compound, symmetry, case, method, volume [Å³ per atom], measured
indium aluminum antimonide In₄AlSb₅, #166, -, GGA-PBEsol, 26.6, -
Co6CuNi5, Immm, -, GGA-PBEsol, 10.5, -
CoScBC, #26, -, r²SCAN, 11.0, -
Ag₆PNbS₈, #115, -, HSE06, 30.8, -
Nb2Ru, I4/mmm, -, GGA-PBEsol, 16.1, -
Ca₂OS, #59, -, GGA-PBEsol, 18.7, -
demicheleite-(Cl) (bismuth thiochloride), -, -, r2SCAN+D4, 26.0, volume = 25.79 Å³/atom (diffraction)
hcp Li, P63/mmc, -, GGA-PBEsol, 20.1, "volume = 21.34 Å³/atom (78 K, diffraction)"
Sn₂Pb₃SSe₄, #160, -, r²SCAN, 28.0, -
2H-BaNiO3, P63/mmc, +1% biaxial strain in the (0001) plane, r²SCAN, 13.4, unstrained BaNiO3 (P63/mmc): volume = 13.20 Å³/atom (diffraction)
C10H22MnN4O16P4, P-1, -, rVV10, 9.4, "volume = 9.59 Å³/atom (291 K, diffraction)"
CoCu intermetallic, #164, pressure: 10 GPa, GGA-PBEsol, 10.4, -
Ge₅SiC₄, #44, pressure: 3 GPa, GFN1-xTB (tight binding), 14.3, -
Ti4NiCu3, Pmm2, -, r²SCAN, 13.9, -
Sn8Bi2AsP3, Pm, -, GGA-PBEsol, 25.4, -
IrNi₅ intermetallic, #189, "biaxial ε∥ = -1.5%, (0001) plane", LDA, 10.6, -